compound & space group & system & measured & method & remark & result \\
\hline
chalcopyrite copper aluminium ditelluride & - & H at an interstitial site & - & r2SCAN+rVV10 & in a cell of 8 atoms & volume that one added H atom takes up -2.7 Å³ \\
tetragonal Bi2 Ni1 Ti4 & I4/mcm & - & - & r2SCAN & - & net moment 0.00 μB/atom \\
trigonal Co2 Cu2 Pt5 & P-3m1 & - & - & r2SCAN & - & energy of formation -0.11 eV/atom \\
KFe2Ni & Cmcm & - & - & r2SCAN & - & net moment 0.00 μB/atom \\
orthorhombic ordered ZrSe$_{0.5}$S$_{1.5}$ & Imm2 & - & - & r2SCAN+rVV10 & - & net moment 0.00 μB/atom \\
monoclinic mercury titanate (HgTiO$_3$) & P2$_1$/c & - & - & HSE06 & - & theoretical least direct gap 3.99 eV; theoretical band gap with spin-orbit coupling 3.96 eV \\
ilmenite NaBiO3 & R-3 & - & band gap 2.6 eV & HSE06 & - & theoretical band gap 2.67 eV \\
monazite-type neodymium orthoarsenate & - & - & - & r2SCAN & - & shear modulus 53 GPa; Young's modulus 139 GPa \\
Ti2Bi & I4/mmm & - & - & r2SCAN+rVV10 & - & energy of formation -0.24 eV/atom \\
monoclinic Pd1 Ra1 Si1 & P2$_1$/c & - & - & r2SCAN & - & volume 27.4 Å³/atom \\
rhombohedral ordered GaTe$_{0.75}$S$_{0.25}$ & R3m & (0001) slab & - & r2SCAN+rVV10 & - & surface energy 0.12 J/m2 \\
orthorhombic N3 Sc1 Zr2 & Immm & - & - & r2SCAN & - & net moment 0.00 μB/atom \\
rhombohedral Rb1 Sc1 Se1 Te1 & R3m & - & - & r2SCAN+rVV10 & - & shear modulus 24 GPa; Young's modulus 61 GPa \\
monoclinic Ca2 Mo2 O12 Re1 Tl1 & C2/c & - & - & r2SCAN & - & volume 14.4 Å³/atom \\
tetragonal Ca1 P2 Zr1 & I4$_1$/amd & (100) slab & - & r2SCAN & - & adsorption energy of F by r2SCAN -0.86 eV \\
orthorhombic Ca2 Mo1 N1 O5 Y1 & Cmc2$_1$ & (110) slab & - & r2SCAN & - & ionization energy 5.54 eV \\
monoclinic ordered W$_{0.5}$Mo$_{0.5}$O$_3$ & P2/m & - & - & r2SCAN+U & - & energy of formation -2.03 eV/atom \\
tetragonal Ni1 Pb1 & P4/nmm & (001) slab & - & r2SCAN & - & work function 4.25 eV \\
NbPd2Pt & I-4m2 & - & - & r2SCAN & - & net moment 0.00 μB/atom \\
Ta3N5 & Cmcm & - & - & PBEsol & - & net moment 0.00 μB/atom \\
cubic Ga1 Os2 V1 & Fm-3m & (110) slab & - & r2SCAN & - & surface energy 2.69 J/m2 \\
triclinic Mn3 O8 V3 & P1 & - & - & r2SCAN & - & bulk modulus 170 GPa \\
trigonal ordered Hg$_{0.5}$Cd$_{0.5}$S & P3m1 & (11-20) slab & - & the study of adsorption in HSE06 (starting from r2SCAN+rVV10's structures) & - & adsorption energy of CO by HSE06 -0.17 eV \\
tetragonal dimagnesium titanate (Mg$_2$TiO$_4$) & P4$_1$22 & - & - & HSE06 & - & theoretical band gap 5.24 eV \\
Al4TaN5 & P3m1 & (11-21) surface & - & r2SCAN & may be polar & surface energy 2.23 J/m2 \\
orthorhombic Hg1 S3 Zn2 & Cmc2$_1$ & - & - & HSE06+D3 & - & energy of formation -0.72 eV/atom \\
NbVO5 & P21/m & (001) surface & - & r2SCAN+rVV10 & - & surface energy 0.54 J/m2 \\
CrGeSbO6 & P42nm & - & - & r2SCAN+U & - & bulk modulus 233 GPa \\
Sb4Te3 & R-3m & - & - & r2SCAN+D4 & - & net moment 0.00 μB/atom \\
ZrNi3Ga2 & P63/mmc & (0001) surface & - & r2SCAN & - & adsorption energy of H by r2SCAN -0.29 eV \\
trigonal In2 Te1 & P-3m1 & (01-11) slab & - & r2SCAN+rVV10 & - & work function 3.79 eV \\
rhombohedral Pd2 Sc2 Se3 & R-3m & - & - & HSE06 & - & theoretical least direct gap 1.33 eV; theoretical band gap with spin-orbit coupling 1.04 eV \\